Calculated properties

r2SCAN predicts that cubic Be13Sb (Fm-3c) has a heat of formation of 0.19 eV/atom. r2SCAN+rVV10 gives TeO2 (P41212) a heat of formation of -0.95 eV/atom. When TeO2 (Pbca) is measured, the formation enthalpy is -1.108 eV/atom (powder, 298.15 K, acid-solution calorimetry in 5 N HCl). r2SCAN gives tetragonal BaMgSn (P4/nmm) a heat of formation of -0.70 eV/atom. r2SCAN+rVV10 gives rhombohedral Li16S11V3 (R-3m) a heat of formation of -1.43 eV/atom. r2SCAN+U gives orthorhombic LuNi2O5 (Pbam) a heat of formation of -1.85 eV/atom. HSE06+D3 predicts that orthorhombic gallium oxide bromide (Pca2_1) has a heat of formation of -1.52 eV/atom. r2SCANh predicts that cubic GeNaSe3Sr3 (I-43m) has a heat of formation of -1.79 eV/atom. r2SCAN gives orthorhombic Ni5Te3 (Pmmn) a heat of formation of -0.11 eV/atom. r2SCAN+rVV10 gives cubic As32GdIn31 (P-43m) a heat of formation of -0.38 eV/atom. r2SCAN+rVV10 predicts that Mn6Ti8O25 (Pm-3m) has a heat of formation of -2.74 eV/atom. r2SCAN+rVV10 gives PbZn3S4 (I-42m) a heat of formation of -0.75 eV/atom. r2SCAN+U predicts that Ni16VSi7O32 (P-43m) has a heat of formation of -2.01 eV/atom. r2SCAN+rVV10 predicts that K6Li3Al3Sb2As4 (C2/c) has a heat of formation of -0.75 eV/atom. r2SCAN predicts that orthorhombic strontium gallate (Pnma) has a heat of formation of -2.35 eV/atom. r2SCAN+rVV10 predicts that orthorhombic F11Pb3Ta (Cmcm) has a heat of formation of -3.00 eV/atom. r2SCAN+rVV10 predicts that tetragonal PbS4 (P4_12_12) has a heat of formation of -0.20 eV/atom.